Simulation summary

TM gives ZnMoO4 (space group I4_1/a, tetragonal) (4 GPa) a V/N of 10.6 Å³ per atom. In the lab, ZnMoO4 (P-1) at ambient pressure shows a volume of 14.27 Å³/atom (diffraction).
SevenNet-l3i5 (machine-learned potential) gives Mo3B4 (space group Immm, orthorhombic) a V/N of 9.8 Å³ per atom.
DFT-PBEsol gives Sc2NiSb (space group Amm2) a V/N of 19.5 Å³ per atom.
MACE-MPA-0 (machine-learned potential) gives LaNiRuGe2 (space group I-4m2, tetragonal) a V/N of 18.3 Å³ per atom.
DFT-HSE06 predicts that CdMg3S2Te2 (space group Pm, monoclinic) has a V/N of 28.4 Å³ per atom.
PET-OMat-S (machine-learned potential) predicts that TlCuAgInCl6 (space group R3, rhombohedral) has a V/N of 29.5 Å³ per atom.
PET-OMat-S (machine-learned potential) predicts that MgCoSb (space group F-43m, cubic) has a V/N of 18.5 Å³ per atom.
DFT-r2SCAN gives AgTlSe (space group Pnma, orthorhombic) (under biaxial strain of -1.6% in the (010) plane) a V/N of 24.4 Å³ per atom. Experimentally, unstrained AgTlSe (Pnma) has a volume of 25.11 Å³/atom (diffraction).
PBE0 predicts that Ba2TlNbO6 (space group Fm-3m) has a V/N of 14.8 Å³ per atom.
BLYP gives RhAg4 (space group I4/m, tetragonal) (+2.4% [001] uniaxial strain) a V/N of 18.4 Å³ per atom.
PET-OMat-S (machine-learned potential) predicts that HgIn4Bi4Se (space group R3m) has a V/N of 38.7 Å³ per atom.
DFT-PBEsol predicts that WMoRuNi (space group Pmmm, orthorhombic) has a V/N of 13.6 Å³ per atom.
DFT-r2SCAN gives In4PSb3 (space group R3m, rhombohedral) (under biaxial strain of -4.5% in the (0001) plane) a V/N of 30.7 Å³ per atom.
DFT-HSE06 predicts that BaO4 (space group C2/c) has a V/N of 14.2 Å³ per atom.
r2SCAN+D3(BJ) gives InAl7N5AsP2 (space group Pm, monoclinic) a V/N of 14.3 Å³ per atom.
DFT-r2SCAN gives MgRh2Ga (space group Fm-3m) a V/N of 13.9 Å³ per atom.
SevenNet-l3i5 (machine-learned potential) predicts that Ba2Sc2P2N (space group I4/mmm) has a V/N of 26.7 Å³ per atom.
DFT-PBEsol gives Co2PdNi2 (space group C2/m, monoclinic) a V/N of 11.3 Å³ per atom.
rVV10 predicts that FeS (space group P4/nmm, tetragonal) has a V/N of 16.4 Å³ per atom. Experimentally, FeS (P4/nmm) has a volume of 17.03 Å³/atom (298 K, diffraction).
DFT (LDA) predicts that Si3GeS8 (space group I-42m) has a V/N of 19.9 Å³ per atom.
DFT-HSE06 predicts that LaMn2GeSi (space group I4mm, tetragonal) (remark: doubtful) has a V/N of 20.1 Å³ per atom.
DFT-r2SCAN gives FePdNi (space group I4mm, tetragonal) a V/N of 12.6 Å³ per atom.
DFT-PBEsol predicts that BaSrW2O8 (space group I-4m2, tetragonal) has a V/N of 17.9 Å³ per atom.
DFT-r2SCAN gives Ta2CuAgAl2 (space group C2/m) a V/N of 15.3 Å³ per atom.